{"compound": "TiAsTe", "space_group": "Immm, #71", "system": "(100) surface, 5.3 Å film", "method": "DFT-PBEsol", "work function [eV]": 4.26}
{"compound": "ordered W0.75Mo0.25Se2", "space_group": "P-6m2, #187", "system": "neutral point defect V(W) (site 1 of 2), 36-atom cell", "method": "RPBE", "remark": "doubtful", "net spin moment of the cell [μB]": 0.463, "largest spin moment on one atom [μB]": 0.034}
{"compound": "MoSSe", "space_group": "P63mc", "system": "sheet, 3 layers", "method": "DFT (LDA)", "cleavage energy [J/m2]": 0.38}
{"compound": "MgZnO2", "space_group": "I41/amd", "experiment": "MgZnO2 (alloy, P63mc): band gap 4.5 eV (film)", "method": "DFT-PBE", "theoretical band gap [eV]": 1.73}
{"compound": "InSc2BN4", "space_group": "Cm, #8", "method": "DFT-PBEsol", "volume [Å³/atom]": 12.3}
{"compound": "Ni2Cu3Au3", "space_group": "P2/m, #10", "method": "DFT (LDA)", "energy of mixing from NiCu3 and NiAu3 in the R-3m structure [meV/atom]": -20.55}
{"compound": "B3 AlSb", "system": "(110) surface, 15.2 Å film", "experiment": "ionisation energy 5.22 eV ((110) face)", "method": "DFT (LDA)", "ionization energy [eV]": 5.02}
{"compound": "MnAs2O6", "space_group": "P-31m, #162", "method": "LDA+U", "net moment [μB/atom]": 0.56}